| Compound | Symmetry | System | expt. | Method | Mean atomic volume [Å3/atom] |
|---|---|---|---|---|---|
| Sr2TiNbO6 | P4/mmm | -1.6% isotropic strain within the (110) plane | - | MACE-MPA-0 (machine-learned potential) | 13 |
| hcp Fe | P63/mmc | - | Fe (Im-3m): volume = 11.76 Å³/atom (298 K, diffraction) | PBE | 10 |
| glaserite-type K3NaCr2O8 | - | - | volume = 15.97 Å³/atom (diffraction) | PBE | 17 |
| Ba2ZrTiO6 | Fm-3m | relaxed from Fm-3m | - | WC | 14 |
| NiFe | R-3m | +1% uniaxial strain along [0001] | unstrained NiFe (P4/mmm): volume = 11.49 Å³/atom (diffraction) | PBEsol | 11 |
| ScInN2 | C2/m | -0.5% isotropic strain within the (001) plane | - | LDA | 12 |
| K2Ni3SiAs4 | C222 | - | - | PBE | 21 |
| rock salt LaN | Fm-3m | - | volume = 18.62 Å³/atom (diffraction) | LDA | 18 |